DFT-r2SCAN gives monoclinic WGaSi (tungsten gallium silicide) (space group C2) a magnetization M of 0.00 μ_B/atom.
r2SCAN+U predicts that orthorhombic MnFeVO5 (manganese iron vanadium oxide) (space group Pnma) has a shear modulus of elasticity of 36 GPa and a Young's modulus (Y) of 96 GPa.
DFT-r2SCAN gives Fe2CoNi (space group Fm-3m) a B0 of 188 GPa.
r2SCAN+U gives CuNiHfO4 (space group Pc) an atomic volume of 10.8 Å³/atom.
DFT-r2SCAN gives monoclinic Sc2NbO5 (scandium niobium oxide) (space group C2/m) an enthalpy of formation of -3.38 eV atom⁻¹.
r2SCAN+rVV10 gives orthorhombic TiSeF8 (space group Immm) a magnetization M of 0.00 μ_B/atom.
DFT-r2SCAN gives monoclinic CaCO3 (space group C2/c) an atomic volume of 11.1 Å³/atom. In experiments on CaCO3 (C2/c), the volume is 12.03 Å³/atom (diffraction).
r2SCAN+rVV10 gives rhombohedral Sc2Ag3Sb3 (scandium silver antimonide) (space group R3c) a magnetization M of 0.00 μ_B/atom.
DFT-r2SCAN gives a (411)-oriented surface of tetragonal intermetallic Fe5Al4 (space group I4/mmm) an E_surf of 1.85 J m⁻².
DFT-r2SCAN predicts that triclinic Li2MoTe3 (lithium molybdenum telluride) (space group P-1) has an enthalpy of formation of -0.71 eV atom⁻¹.
DFT-r2SCAN predicts that CuGe3 (space group Cmce) has an atomic volume of 16.9 Å³/atom.
DFT-r2SCAN gives tetragonal TlRuO4 (thallium ruthenium oxide) (space group P42/mmc) a calculated E_gap of 0.00 eV.
DFT-r2SCAN gives Sc4Pt7Ge6 (space group Im-3m) an enthalpy of formation of -0.94 eV atom⁻¹.
DFT-r2SCAN gives monoclinic SrScSiBO6 (space group P21/c) a magnetization M of 0.00 μ_B/atom.
r2SCAN+rVV10 gives monoclinic Al2HfSe5 (aluminum hafnium selenide) (space group P21/m) a calculated E_gap of 0.39 eV.
DFT-r2SCAN predicts that orthorhombic Co8NiGe (cobalt nickel germanide) (space group Cmmm) has a magnetization M of 1.45 μ_B/atom.
DFT-r2SCAN gives hexagonal K2GeSi3O9 (space group P63/m) an atomic volume of 12.6 Å³/atom.
r2SCAN+rVV10 predicts that AuScTe3 (space group P-1) has a magnetization M of 0.00 μ_B/atom.
DFT-r2SCAN predicts that cubic intermetallic Sc16NiGa6Al9 (space group Fm-3m) has a largest atomic magnetic moment of 0.79 μ_B, a magnetization of 0.00 T, an absolute DOS spin polarization at EF of 0.00 % and an energy gain of the FM state over the most stable alternative spin configuration of -36 meV per magnetic atom.
DFT-r2SCAN gives monoclinic AuBO3 (space group C2) (without spin polarization) a calculated direct band gap of 2.34 eV.
DFT-r2SCAN gives rock-salt ZnO a crystallographic density Dx of 6.94 g/cc, an E_hull (compound itself excluded from the hull) of 102 meV per atom and a cohesive energy of 3.66 eV atom⁻¹. When it is measured, the density is 6.91 g/cm³ (rock salt). When ZnO (P63mc) is measured, the cohesive energy is 728.18 kJ/mol, or 3.7735 eV per atom (enthalpy of atomisation at 298.15 K).
DFT-r2SCAN predicts that a (001)-oriented surface of tetragonal Mo5B3 (molybdenum boride) (space group I4/mcm) (different surface termination) has an E_surf of 3.09 J m⁻².
r2SCAN+U+rVV10 gives triclinic HoCoFeCl7 (holmium cobalt iron chloride) (space group P-1) a crystallographic density Dx of 3.95 g/cc and an E_hull (compound itself excluded from the hull) of -1 meV per atom.
DFT-r2SCAN predicts that trirutile Bi2MgO6 has a B0 of 142 GPa.